Calculated properties

DFT (PBEsol) gives the (010) surface of niobium tungsten vanadium oxide (Nb2WVO8) (space group Cmm2, No. 35) (3.4-Å-thick slab) (remark: not the ground state) a density of states within about 0.2 eV of the Fermi level of 0.364 states/eV per atom, a spin polarisation near the Fermi level of 36.07 % and a largest spin moment on one atom of 1.769 μB.

DFT (r2SCAN) gives In3PAs2 (space group Imm2) a lattice constant a of 4.272 Å, a lattice constant b of 12.81 Å and a lattice constant c of 6.035 Å.

DFT (PBEsol) gives intermetallic TaWMo2 (space group P2/m, No. 10) a formation energy of -0.09 eV per atom.

DFT (PBEsol) gives the (001) surface of gold diantimonide (AuSb2) (space group Pa-3, No. 205) (13.3-Å-thick slab) a work function of 4.47 eV.

vdW-DF-cx gives an arsenic-on-tellurium substitution (6-fold site) in a sheet of scandium(III) telluride (Sc2Te3) (x_As = 8.33%) a work function of 5.63 eV.

revPBE+D3(BJ) gives ordered Mg0.2Cd0.2Zn0.6S(11-20) (space group R3m, No. 160) (7.8-Å-thick slab) an ionization potential of 5.95 eV.

DFT (PBEsol) predicts that V10B4PbSi (space group I422) has a volume of 11.7 Å³ per atom.

DFT (r2SCAN) gives a neutral silicon antisite on the germanium site (site 3 of 5) in ordered Sn0.1Si0.4Ge0.5 (space group Cm, No. 8) (30 atoms per supercell) a mean outward shift of the defect site's first shell of neighbours of -0.036 Å and a largest shift of a host atom of 0.038 Å.

PET-MAD-S 1.6 (machine-learned potential) gives Cs2SnF6 (space group P-3m1) a formation energy of -3.03 eV per atom.

LDA (VWN) gives CdI2-type tin(IV) selenide a calculated band gap of 0.20 eV. As measured, it has a band gap of 1.0 eV (1T layered hexagonal (trigonal), optical absorption).

HSEsol predicts that the (10-10) surface of calcium magnesium sulfide (CaMgS2) (space group R-3m, No. 166) (6.7-Å-thick slab) has a calculated smallest direct gap of 2.688 eV.

HSE06@PBE predicts that a 2D slab of ordered SnS1.5Se0.5 (space group Cm, No. 8) (2-layer-thick film) (remark: doubtful) has an ionization potential of 6.63 eV.